{"compound": "InO8W2Y", "space_group": "P-3m1", "method": "PBEsol", "calculated lowest direct band-gap energy E_dir [eV]": 3.682}
{"compound": "Cl4Cs2Sr", "space_group": "I4/mmm", "method": "HSE06", "calculated lowest direct band-gap energy E_dir [eV]": 6.192, "m_h* (harmonic average over directions) [m_0]": 3.304, "Hill-averaged shear modulus G_H [GPa]": 7.44, "modulus of elasticity (Hill average) [GPa]": 19.36, "C11 [GPa]": 37.47, "C12 [GPa]": 3.92}
{"compound": "As4Ge2MgZn", "space_group": "Pc", "method": "M06-SX", "calculated lowest direct band-gap energy E_dir [eV]": 1.399}
{"compound": "Bi4Cl4OSSe2", "space_group": "Cm", "system": "[001] axis strained uniaxially by +3%", "method": "HSE06+D3(BJ)", "calculated lowest direct band-gap energy E_dir [eV]": 2.342}
{"compound": "SZn", "space_group": "P63mc", "system": "[1-100] axis strained uniaxially by +0.5%", "method": "LDA", "calculated lowest direct band-gap energy E_dir [eV]": 1.757, "lab value": "unstrained SZn (cubic, F-43m): band gap = 3.67 eV (298 K)"}
{"compound": "Hg3MgO4", "space_group": "Cmcm", "method": "PBEsol", "calculated lowest direct band-gap energy E_dir [eV]": 0.721}
{"compound": "Ag2CaSnSe4", "space_group": "I-42m", "method": "r2SCAN", "calculated lowest direct band-gap energy E_dir [eV]": 1.014}
{"compound": "HgCl2", "space_group": "P3m1", "system": "on the lattice of HgBr2", "method": "DD-r2SCANH", "calculated lowest direct band-gap energy E_dir [eV]": 4.551, "lab value": "unstrained HgCl2 (Pnma): band gap = 4.4 eV"}
{"compound": "La4O4TeS", "space_group": "Cmmm", "system": "+1.6% biaxial strain in the (100) plane, other dimensions held", "method": "HSE06", "calculated lowest direct band-gap energy E_dir [eV]": 3.322}
{"compound": "AlGa4N6Y", "space_group": "P3m1", "method": "LDA", "calculated lowest direct band-gap energy E_dir [eV]": 1.889}
{"compound": "YSeF", "space_group": "P63mc", "method": "HSE06", "calculated lowest direct band-gap energy E_dir [eV]": 3.752}
{"compound": "SrC2", "space_group": "C2/m", "system": "on the lattice of CaC2", "method": "HSEsol", "calculated lowest direct band-gap energy E_dir [eV]": 3.400}
{"compound": "Sn2PbGeSe2Te2", "space_group": "Pm", "system": "+1.6% biaxial strain in the (001) plane", "method": "r2SCAN+rVV10", "calculated lowest direct band-gap energy E_dir [eV]": 0.596}
{"compound": "Al2ZrO5", "space_group": "Cmcm", "method": "evGW0@r2SCAN", "calculated lowest direct band-gap energy E_dir [eV]": 7.469}
{"compound": "Ga2MgN4Si", "space_group": "I-42m", "system": "(001) biaxial strain, ε_∥ = +3%, ε_⊥ = 0", "method": "r2SCAN0", "calculated lowest direct band-gap energy E_dir [eV]": 4.789}
{"compound": "LiRhSnZr", "space_group": "F-43m", "method": "TPSSh", "calculated lowest direct band-gap energy E_dir [eV]": 2.344}
{"compound": "Al2MgO4", "space_group": "Cmcm", "system": "uniaxial [001] strain of +1%, laterally clamped", "method": "HSE06", "calculated lowest direct band-gap energy E_dir [eV]": 6.984}
{"compound": "SeSr2Te", "space_group": "P4/mmm", "method": "ωB97X", "calculated lowest direct band-gap energy E_dir [eV]": 6.988}
{"compound": "Hf2S3Se", "space_group": "Pm", "system": "(100) biaxial strain, ε_∥ = -2.25%, ε_⊥ = 0", "method": "LDA", "remark": "doubtful: the gap is so narrow that the bands may be crossed or inverted", "calculated lowest direct band-gap energy E_dir [eV]": 0.344}
{"compound": "MgN2Ti", "space_group": "I41/amd", "system": "cell parameters taken from MgTaN2", "method": "HSE06", "calculated lowest direct band-gap energy E_dir [eV]": 0.851}
{"compound": "Be2Cd2SeTe3", "space_group": "Fmm2", "method": "HSE06", "calculated lowest direct band-gap energy E_dir [eV]": 2.184}
{"compound": "defect chalcopyrite CdGa2Te4", "space_group": "I-4", "method": "r2SCAN", "calculated lowest direct band-gap energy E_dir [eV]": 1.604}
{"compound": "delafossite CuGaO2", "space_group": "R-3m", "system": "+1.6% uniaxial strain along [0001], other dimensions held", "method": "HSE06", "calculated lowest direct band-gap energy E_dir [eV]": 3.642, "lab value": "unstrained CuGaO2 (Pna21): band gap = 1.47 eV (powder, diffuse reflectance absorption edge)"}
{"compound": "AuGaLiSc", "space_group": "F-43m", "method": "MS2", "calculated lowest direct band-gap energy E_dir [eV]": 1.200}